Within PET-MAD-S 1.6 (machine-learned potential), HfWSi (Pnma) is found to have a mean atomic volume of 16.4 Å³ per atom. Within PBEsol, Ag$_{3}$Zn$_{3}$Ga$_{2}$ (C2/m) is found to have a mean atomic volume of 15.8 Å³ per atom. Within PBEsol, LaCoC2 (Cc) is found to have a mean atomic volume of 13.1 Å³ per atom. LuIrAl (P-62m) was studied in r²SCAN, where its mean atomic volume equals 18.2 Å³ per atom. Within r²SCAN, ScGe$_{2}$ (Fddd) is found to have a mean atomic volume of 19.6 Å³ per atom. YO$_{2}$ (C2/m) was studied in PBEsol, where its mean atomic volume equals 12.6 Å³ per atom. When YO2 (P21/c) is measured, the volume is 17.16 Å³/atom (diffraction). Hf$_{2}$VMo$_{3}$Si$_{3}$ (Amm2) was studied in PBEsol, where its mean atomic volume equals 15.4 Å³ per atom. Cu4GeS8TiZn2 (Pm) was studied in r²SCAN, where its mean atomic volume equals 18.7 Å³ per atom. Within HSE06, Ag$_{2}$CdSnTe$_{2}$SSe (P1) is found to have a mean atomic volume of 30.0 Å³ per atom. Pb$_{4}$Ge$_{2}$TeSe$_{5}$ (C2/m) was studied in r²SCAN (remark: doubtful: this method may have relaxed the cell to another structure than the given one), where its mean atomic volume equals 28.1 Å³ per atom. Within PBEsol+D3, LiAuBr$_{2}$ (R-3m) (remark: doubtful: it relaxed to a cell whose proportions differ from the given one's by over 8%) is found to have a mean atomic volume of 22.9 Å³ per atom. La$_{2}$Ni$_{2}$O$_{5}$ (P4$_{2}$/m) was studied in PET-MAD-S 1.6 (machine-learned potential), where its mean atomic volume equals 13.1 Å³ per atom. Rb$_{2}$PdH$_{2}$ (I4/mmm) was studied in HSE06, where its mean atomic volume equals 24.3 Å³ per atom. Within HSE06, CaHSBr (P6$_{3}$mc) is found to have a mean atomic volume of 26.9 Å³ per atom. Ba2CoVO6 (Fm-3m) was studied in PBEsol (remark: doubtful: the run may have ended in a false, metastable or unconverged electronic or spin state), where its mean atomic volume equals 11.9 Å³ per atom. HfTiNi$_{8}$ (P4/m) was studied in vdW-DF3-opt2, where its mean atomic volume equals 11.8 Å³ per atom.